First-principles data

1. MgNi2Ga intermetallic (space group Fm-3m): r²SCAN V/N 12.5 Å³/atom
2. zinc sulfide (Zn4S3) (space group P-43m): r²SCAN V/N 19.0 Å³/atom
3. La2Ru2Al intermetallic (space group P2_1/c): r²SCAN V/N 22.3 Å³/atom
4. CeNiBi intermetallic (space group P6_3/mmc): r2SCAN+rVV10 V/N 23.8 Å³/atom
5. BN3Sr3 (space group P6_3/m): r²SCAN V/N 17.1 Å³/atom
6. TaGa4 intermetallic (space group Im-3m): r²SCAN V/N 21.7 Å³/atom
7. TlVO3 (space group Pbcm): r²SCAN V/N 16.7 Å³/atom
8. gadolinium nickel antimonide (GdNiSb2) (space group P4/nmm): r²SCAN V/N 22.6 Å³/atom
9. lithium thallium chloride (LiTl3Cl6) (space group Fm-3m): r2SCAN+rVV10 V/N 25.7 Å³/atom
10. lanthanum copper antimonide (LaCuSb2) (space group P4/nmm): r²SCAN V/N 25.2 Å³/atom
11. CsSrCu8 intermetallic (space group Cmcm): GGA-PBE V/N 20.2 Å³/atom
12. FORh (space group Pmn2_1): r²SCAN V/N 11.1 Å³/atom
13. Sm2CuAuPb2 (space group P3m1): GGA-PBEsol V/N 23.7 Å³/atom
14. lanthanum zirconium arsenide (LaZrAs) (space group P4/nmm): GGA-PBE V/N 25.0 Å³/atom
15. Hf2S5SeTi (space group R-3m): r²SCAN V/N 23.1 Å³/atom
16. Ca2TiO4 (space group P21/c): r²SCAN V/N 12.4 Å³/atom
17. sodium ruthenium arsenide (NaRuAs) (space group P4/nmm): r2SCAN+rVV10 V/N 18.8 Å³/atom
18. HfN2S2Tb2 (space group Cmce): r²SCAN V/N 17.6 Å³/atom
19. KPd2Ag (space group R-3m): r²SCAN V/N 20.2 Å³/atom
20. ThCr4Al8 intermetallic (space group I4/mmm): DFT-LDA V/N 14.9 Å³/atom
21. Y2PtGa intermetallic (space group Amm2): r²SCAN V/N 22.8 Å³/atom
22. MgPd2Sn intermetallic (space group Fm-3m): r²SCAN V/N 16.7 Å³/atom
23. Zr3Tl2N2 (space group R-3m): r²SCAN V/N 17.4 Å³/atom
24. copper magnesium sulfide (Cu2Mg3S4) (space group R-3m): r²SCAN V/N 16.4 Å³/atom
25. lithium calcium iron phosphide (LiCaFe4P4) (space group Cmmm): r²SCAN V/N 13.8 Å³/atom
26. La3S3Sb (space group P2_13): r2SCAN+rVV10 V/N 26.2 Å³/atom
27. O9Si4Tl2 (space group C2): r2SCAN+rVV10 V/N 15.7 Å³/atom
28. thorium tin oxide (ThSn2O4) (space group I4/mmm): vdW-DF-cx V/N 16.3 Å³/atom
29. GeSiTi (space group Fdd2): r²SCAN V/N 14.9 Å³/atom
30. Cs2NaHoCl6 (space group Fm-3m): r2SCAN+rVV10 V/N 29.8 Å³/atom
31. 6R-lead(II) iodide: rev-vdW-DF2 V/N 42.8 Å³/atom; vs measured: volume = 41.84 Å³/atom (diffraction)
32. zirconium iridium boride (Zr2Ir6B) (space group Fm-3m): r²SCAN V/N 14.6 Å³/atom